Simulation summary

Within DFT (r2SCAN), delafossite PtCoO$_2$ (external pressure of 10 GPa) is found to have a volume per atom of 10 Å³/atom.

Within DFT (PBEsol), tetragonal Pt$_5$Au (P4/mmm, no. 123) is found to have a volume per atom of 15 Å³/atom.

BiAsO4 (I41/a) was studied in DFT (PBEsol), where its volume per atom equals 13 Å³/atom. When it is measured, the volume is 12.58 Å³/atom (diffraction).

trirutile-type magnesium tantalate (-1.6% uniaxial deformation along [110]) was studied in DFT (r2SCAN), where its volume per atom equals 11 Å³/atom. As measured, unstrained MgTa2O6 (P42/mnm) has a volume of 11.38 Å³/atom (diffraction).

HgP2 (Pna21) (-1.5% uniaxial strain along [001]) was studied in r2SCAN+D4+SOC, where its volume per atom equals 22 Å³/atom.

Ba2SrSc4O9 (R-3m) was studied in hybrid DFT (HSE06), where its volume per atom equals 14 Å³/atom.

Within vdW-DF3-opt2, SrMg2In (F-43m) is found to have a volume per atom of 27 Å³/atom.

Within DFT (r2SCAN), PbSi5C6 (P-4m2) is found to have a volume per atom of 11 Å³/atom.

Within DFT (PBEsol), rhombohedral potassium lanthanum sulfide (KLaS$_2$) (R$\bar{3}$m, no. 166) (-1.5% uniaxial deformation along [1$\bar{1}$00]) is found to have a volume per atom of 28 Å³/atom. When unstrained KLaS2 (R-3m) is measured, the volume is 28.79 Å³/atom (300 K, diffraction).

orthorhombic TiPd$_2$ (Fmmm, no. 69) was studied in DFT (PBEsol), where its volume per atom equals 15 Å³/atom.

Within SOGGA, tetragonal LaYNb$_4$Ru$_6$ (I4/mmm, no. 139) is found to have a volume per atom of 17 Å³/atom.

Within DFT (PBEsol), tetragonal ordered Sr$_{0.5}$Ca$_{0.5}$S (P4/mmm, no. 123) (+1.5% (001) biaxial strain) is found to have a volume per atom of 25 Å³/atom.

rhombohedral NiRhAl$_2$ (R3m, no. 160) was studied in PET-OMat-S (machine-learned potential), where its volume per atom equals 14 Å³/atom.

Within r2SCAN+D4, K2Cd2F4BrCl (I4mm) is found to have a volume per atom of 22 Å³/atom.

Within MACE-MPA-0 (machine-learned potential), Sn3Ge4C3 (Cm) is found to have a volume per atom of 18 Å³/atom.

Within r2SCAN-L, monoclinic Ba$_2$Sb$_2$O$_2$Te$_3$ (C2/m, no. 12) is found to have a volume per atom of 30 Å³/atom.

Within OFR2, trigonal barium disilicide (+1.2% uniaxial deformation along [0001]) is found to have a volume per atom of 25 Å³/atom. Measurements on unstrained BaSi2 (P-3m1) find a volume of 25.20 Å³/atom (diffraction).

Within hybrid DFT (HSE06), tetragonal TiIrRh$_2$ (P4/mmm, no. 123) is found to have a volume per atom of 14 Å³/atom.

Within DFT (r2SCAN), InGaAl2N4 (Cm) is found to have a volume per atom of 12 Å³/atom.

Within DFT (LDA), trigonal ordered Al$_{0.25}$Ga$_{0.75}$SF (P3m1, no. 156) is found to have a volume per atom of 18 Å³/atom.

Within HSE12s, tetragonal Mg$_2$Sc$_2$Au$_3$Zn (P$\bar{4}$m2, no. 115) is found to have a volume per atom of 18 Å³/atom.

tetragonal germanium disulfide (I$\bar{4}$2d, no. 122) was studied in rev-vdW-DF2, where its volume per atom equals 23 Å³/atom. Experiment gives GeS2 (I-42d) a volume of 22.88 Å³/atom (diffraction).

Within DFT (r2SCAN), YZrCu2Ge2 (P-6m2) is found to have a volume per atom of 18 Å³/atom.

Pb3ZnSn2S6 (C2/m) was studied in SevenNet-l3i5 (machine-learned potential), where its volume per atom equals 26 Å³/atom.

triclinic GeB$_2$ZrS$_3$O$_3$ (P1, no. 1) was studied in DFT (r2SCAN), where its volume per atom equals 17 Å³/atom.

Within PET-OMat-S (machine-learned potential), Re3FeB4 (Pm) is found to have a volume per atom of 10 Å³/atom.

monoclinic CsBiSeS (Cm, no. 8) was studied in DFT (PBEsol), where its volume per atom equals 31 Å³/atom.

Within BEEF-vdW, monoclinic MoZr$_2$Se$_3$Te$_3$ (Cm, no. 8) (remark: not the ground state) is found to have a volume per atom of 29 Å³/atom.

Within DFT (PBEsol), tetragonal ZrTi$_2$CuGa$_2$ (I4/mmm, no. 139) is found to have a volume per atom of 16 Å³/atom.

Within DFT (LDA), rhombohedral ordered Ga$_{0.6}$Al$_{0.4}$As$_{0.4}$Sb$_{0.6}$ (R3m, no. 160) is found to have a volume per atom of 26 Å³/atom.

rhombohedral BeCd$_3$ZnTe$_5$ (R3m, no. 160) was studied in SOGGA, where its volume per atom equals 30 Å³/atom.

Within HISS+SOC, cubic Cs$_3$OI (Pm$\bar{3}$m, no. 221) is found to have a volume per atom of 40 Å³/atom.